{"formula": "alpha-Ge3N4", "xc": "DFT-r2SCAN", "computed electronic band gap [eV]": 2.40}
{"formula": "Sr2ZrNbO6", "sg": "P4/mmm", "case": "at 3 GPa", "xc": "DFT-r2SCAN", "computed electronic band gap [eV]": 0.00}
{"formula": "Co2Ni5", "sg": "Immm", "case": "+1% uniaxial strain along [100]", "xc": "DFT-PBEsol", "computed electronic band gap [eV]": 0.00}
{"formula": "LaBiAl2O6", "sg": "P-3m1", "case": "on the lattice of LaLuAl2O6", "xc": "DFT-PBE", "computed electronic band gap [eV]": 2.23}
{"formula": "BN", "case": "ultrathin sheet, -1.2% uniaxial strain along a shortest lattice vector", "xc": "DFT-PBEsol", "computed electronic band gap [eV]": 4.65}
{"formula": "GaAlN2", "sg": "P3m1", "case": "+0.75% biaxial strain in the (11-20) plane", "xc": "DFT-r2SCAN", "computed electronic band gap [eV]": 3.24}
{"formula": "PbTe", "sg": "Cmcm", "expt.": "PbTe (Fm-3m): band gap 0.3 eV (approximate)", "xc": "HSEsol", "computed electronic band gap [eV]": 0.99}
{"formula": "rutile-type ZrO2", "expt.": "ZrO2 (P21/c): band gap 5.5 eV", "xc": "DFT-r2SCAN", "computed electronic band gap [eV]": 4.13}
{"formula": "Cd6S3Se2Te", "sg": "P3m1", "xc": "TASK", "computed electronic band gap [eV]": 1.14}
{"formula": "WSnSe4", "sg": "P-6m2", "case": "on the lattice of WSnS4", "xc": "DFT-HSE06", "computed electronic band gap [eV]": 0.00}
{"formula": "MoPt2Si3", "sg": "Pmc2_1", "xc": "rev-vdW-DF2", "computed electronic band gap [eV]": 0.00}
{"formula": "InGa2Al2Sb5", "sg": "Imm2", "case": "at 2 GPa", "xc": "SCAN", "computed electronic band gap [eV]": 0.58}